DFT results

At the SevenNet-l3i5 (machine-learned potential) level, Ba2Cu2PSbF2 (P4mm, tetragonal) shows a C44 of 24.30 GPa, a Poisson's ratio (Hill) of 0.345, a longitudinal sound velocity vl (polycrystalline) of 3.871 km/s, a transverse elastic wave velocity in the polycrystal of 1.883 km/s and a Debye temperature ΘD from the average sound velocity of 225.4 K.
At the MACE-MPA-0 (machine-learned potential) level, MoWC2 (P-6m2, hexagonal) shows a C44 of 164.4 GPa, a Poisson's ratio (Hill) of 0.299, a longitudinal sound velocity vl (polycrystalline) of 7.510 km/s, a transverse elastic wave velocity in the polycrystal of 4.022 km/s and a Debye temperature ΘD from the average sound velocity of 615.3 K.
At the MACE-MPA-0 (machine-learned potential) level, TaWMoN3 (R3) shows a C44 of 175.8 GPa, a Poisson's ratio (Hill) of 0.313, a longitudinal sound velocity vl (polycrystalline) of 7.065 km/s, a transverse elastic wave velocity in the polycrystal of 3.687 km/s and a Debye temperature ΘD from the average sound velocity of 564.0 K.
According to PBEsol, Pu4BiSb3 (Pm-3m, cubic) has a C44 of 13.47 GPa, a maximum site-projected spin moment of 4.871 Bohr magnetons, a Poisson's ratio (Hill) of 0.282, a longitudinal sound velocity vl (polycrystalline) of 3.076 km/s, a transverse elastic wave velocity in the polycrystal of 1.696 km/s and a Debye temperature ΘD from the average sound velocity of 181.7 K.
According to r2SCAN, Co4PtPd2Ni3 (P4mm, tetragonal) has a C44 of 109.9 GPa, a maximum site-projected spin moment of 2.116 Bohr magnetons, a Poisson's ratio (Hill) of 0.379, a longitudinal sound velocity vl (polycrystalline) of 5.034 km/s, a transverse elastic wave velocity in the polycrystal of 2.220 km/s and a Debye temperature ΘD from the average sound velocity of 324.4 K.
At the PET-OMat-S (machine-learned potential) level, FeCoZn (P6_3/mmc, hexagonal) shows a C44 of 13.49 GPa and a Poisson's ratio (Hill) of 0.384.
At the PET-OMat-S (machine-learned potential) level, Ir2CuAl (P4/mmm) shows a C44 of 133.5 GPa, a Poisson's ratio (Hill) of 0.313, a longitudinal sound velocity vl (polycrystalline) of 4.918 km/s, a transverse elastic wave velocity in the polycrystal of 2.564 km/s and a Debye temperature ΘD from the average sound velocity of 359.5 K.
At the PET-OMat-S (machine-learned potential) level, V2CrMo (P4/mmm, tetragonal) (on the lattice of V2CrMn) shows a C44 of 52.37 GPa, a Poisson's ratio (Hill) of 0.394, a longitudinal sound velocity vl (polycrystalline) of 7.234 km/s, a transverse elastic wave velocity in the polycrystal of 3.021 km/s and a Debye temperature ΘD from the average sound velocity of 443.1 K.
At the r2SCAN level, ZrMo3 (Fm-3m, cubic) shows a C44 of 43.63 GPa, a Poisson's ratio (Hill) of 0.365, a longitudinal sound velocity vl (polycrystalline) of 5.643 km/s, a transverse elastic wave velocity in the polycrystal of 2.599 km/s and a Debye temperature ΘD from the average sound velocity of 340.2 K.
At the PET-MAD-S 1.6 (machine-learned potential) level, Pt3AgIn2 (P4/mmm, tetragonal) shows a C44 of 53.85 GPa, a Poisson's ratio (Hill) of 0.367, a longitudinal sound velocity vl (polycrystalline) of 3.622 km/s, a transverse elastic wave velocity in the polycrystal of 1.660 km/s and a Debye temperature ΘD from the average sound velocity of 216.0 K.
At the PET-OMat-S (machine-learned potential) level, TaPdNi2 (P4/mmm, tetragonal) shows a C44 of 96.19 GPa, a Poisson's ratio (Hill) of 0.395, a longitudinal sound velocity vl (polycrystalline) of 4.569 km/s, a transverse elastic wave velocity in the polycrystal of 1.904 km/s and a Debye temperature ΘD from the average sound velocity of 269.1 K.
At the r²SCAN+rVV10 level, MnFe3Al4 (P4/mmm) shows a C44 of 137.6 GPa, a Poisson's ratio (Hill) of 0.226, a longitudinal sound velocity vl (polycrystalline) of 7.025 km/s, a transverse elastic wave velocity in the polycrystal of 4.182 km/s and a Debye temperature ΘD from the average sound velocity of 599.0 K.
At the PET-OMat-S (machine-learned potential) level, Sc4RhCo2Cd (R-3m, rhombohedral) shows a C44 of 43.14 GPa, a Poisson's ratio (Hill) of 0.334, a longitudinal sound velocity vl (polycrystalline) of 4.938 km/s, a transverse elastic wave velocity in the polycrystal of 2.467 km/s and a Debye temperature ΘD from the average sound velocity of 318.1 K.
According to PET-OMat-S (machine-learned potential), CoAu3In4 (P-3m1, trigonal) has a C44 of 25.45 GPa, a Poisson's ratio (Hill) of 0.396, a longitudinal sound velocity vl (polycrystalline) of 3.100 km/s, a transverse elastic wave velocity in the polycrystal of 1.286 km/s and a Debye temperature ΘD from the average sound velocity of 154.9 K.
According to PET-OMat-S (machine-learned potential), Ca4SbAsBr2 (I-4m2, tetragonal) has a C44 of 15.80 GPa, a Poisson's ratio (Hill) of 0.231, a longitudinal sound velocity vl (polycrystalline) of 3.719 km/s, a transverse elastic wave velocity in the polycrystal of 2.199 km/s and a Debye temperature ΘD from the average sound velocity of 232.1 K.
In experiments on ZnTe (F-43m), the C44 is 31.2 GPa (cubic), the Poisson's ratio is 0.3 (isotropic average of measured elastic constants), the longitudinal speed of sound is 3.8 km/s (298 K) and the Debye temperature is 223 K. At the LDA level, ZnTe (zinc telluride) shows a C44 of 34.71 GPa, a Poisson's ratio (Hill) of 0.299, a longitudinal sound velocity vl (polycrystalline) of 3.911 km/s, a transverse elastic wave velocity in the polycrystal of 2.094 km/s and a Debye temperature ΘD from the average sound velocity of 231.9 K.